Computed values

Compound; Symmetry; System; Theory; Remark; Result; experimental value
CaF2-type CoSi₂; -; (110) plane strained biaxially by -0.8%; PET-MAD-S 1.6 (machine-learned potential); without LO-TO splitting; highest optical phonon frequency at Γ 322 cm^-1; -
LiTaO3; C2/c; -3% biaxial strain in the (100) plane, other dimensions held; PBE0@PBE; -; calculated electronic band gap 6.73 eV; unstrained LiTaO3 (R3c): band gap 4.71 eV (UV absorption edge)
hafnium zirconium titanium nitride HfZrTiN₃; P3m1; +1% [0001] uniaxial strain; DFT (LDA); -; calculated electronic band gap 0.00 eV; -
TaNb₃C₂N₂; Pmm2; -; DFT (PBEsol); doubtful: the k-mesh, or the interpolation on it, may be too coarse; near-Fermi-level density of states (DOS, window half-width ≈ 0.2 eV) 0.454 states/eV per atom; -
ilmenite-type MnNiO₃; R-3; -2.4% biaxial strain parallel to (11-20), zero out-of-plane strain; DFT (PBEsol); -; "largest local magnetic moment (spin contribution) 2.350 μB; elastic strain energy 17.89 meV per atom; average in-plane stress (σxx + σyy)/2 (tensile > 0) -13.38 GPa"; unstrained MnNiO3 (R-3): ordered moment 2.2 μB (for Mn, neutron diffraction)
indium gallium aluminum nitride In₂GaAlN₄; Pm; +2% [010] uniaxial strain; DFT (LDA); -; "hole effective mass (harmonic mean over directions) 0.348 m_0; elastic strain energy 3.097 meV per atom; σ (uniaxial, tension positive) 3.783 GPa"; -
titanium tungsten aluminum carbide Ti₃W₃Al₂C₄; P-3m1; -; PET-MAD-S 1.6 (machine-learned potential); -; elastic stiffness coefficient c44 149.8 GPa; -
indium gallium aluminum oxide In₂GaAlO₆; P-6m2; -; DFT (PBE); -; "a 3.327 Å; lattice parameter c 12.11 Å; mass density 6.041 g/cm^3; mean distance to the closest neighbouring atom 1.984 Å; distance from gallium to the closest atom in its first coordination shell 1.921 Å; longest center-to-vertex distance in the Ga coordination polyhedron 1.999 Å"; -
hexagonal Ge2Sb2Te5; P-3m1; -; DFT (LDA); -; ΔHf -0.09 eV atom⁻¹; formation enthalpy -96.16 kJ/mol (layered tetradymite-like, 298 K, silver-saturated, extrapolated from 455-505 K, EMF of galvanic cells)
HfSc; Cmmm; -; DFT (PBE); -; volume 23.2 Å3/atom; -
hafnium tungsten oxide HfWO₄; Cmmm; -; SevenNet-l3i5 (machine-learned potential); doubtful: it relaxed to a cell whose proportions differ from the given one's by over 8%; volume 12.5 Å3/atom; -
AlB₅N₆; Cm; under 8 GPa; PW91; -; calculated minimum direct band gap 5.740 eV; -
ordered CdS₀.₇₅Se₀.₂₅; P-43m; -1% [110] uniaxial strain; DFT (PBE); -; effective mass of electrons 0.10 m_0; -
phi-AgIn₂; I4/mcm; -; DFT (PBEsol); doubtful: it includes the strain energy of another functional's geometry; ΔHf -0.04 eV atom⁻¹; -
Ti2TaMo3; Cmmm; +2% biaxial strain in the (001) plane; PET-OMAD-S (machine-learned potential); -; volume 16.0 Å3/atom; -
ordered Al₀.₇₅In₀.₂₅P; P-43m; [001] axis strained by +1%, remaining dimensions unchanged; DFT (PBEsol); -; "mean distance to the closest neighbouring atom 2.404 Å; distance from aluminum to the closest atom in its first coordination shell 2.388 Å; longest center-to-vertex distance in the Al coordination polyhedron 2.388 Å"; -